Within PBEsol, Ga3P2As (Imm2) (on the lattice of In3P2As) is found to have a mean distance to the nearest neighbour of 2.550 Å and a mean distance from the Ga site to its 4 nearest neighbours of 2.576 Å.

Within PBEsol, ordered Zr₀.₅Hf₀.₅O₂ (P2₁) (remark: doubtful: it includes the strain energy of another functional's geometry) is found to have a formation energy of -3.56 eV/atom.

Within LDA+SOC, Be₃In (P6̄m2) (in the unit cell of Be₃Al) is found to have a density of states within about 0.2 eV of the Fermi level of 0.255 states/eV per atom and a mean Fermi velocity of 9.499 10⁵ m/s.

Within PBE, TiRu3Al6 (Amm2) (+2% biaxial strain in the (010) plane, other dimensions held) is found to have a density of states within about 0.2 eV of the Fermi level of 0.436 states/eV per atom.

Within CHGNet 0.3.0 (machine-learned potential), zinc-blende AlAs (F4̄3m) is found to have a volume of 23.6 Å³/atom. As measured, it has a volume of 22.67 Å³/atom (diffraction).

A sheet of Hf2Zr3S10 (+2.4% biaxial strain in its plane) was studied in PBE, where its mean distance to the nearest neighbour equals 2.581 Å, its height between the outermost atoms equals 2.829 Å, its shortest distance from Zr to its first shell of neighbours equals 2.590 Å and its longest distance from Zr to its first shell of neighbours equals 2.597 Å.

Within PET-OMAD-S+D3(BJ) (machine-learned potential), MoCr2Si6 (C222) (-2.4% biaxial strain in the (001) plane, other dimensions held) is found to have an energy relative to the unstrained cell of 23.98 meV/atom and a mean in-plane stress, positive in tension of -14.55 GPa.

Within LDA, ordered InP₀.₅As₀.₅ (Cm) is found to have a calculated band gap of 0.00 eV.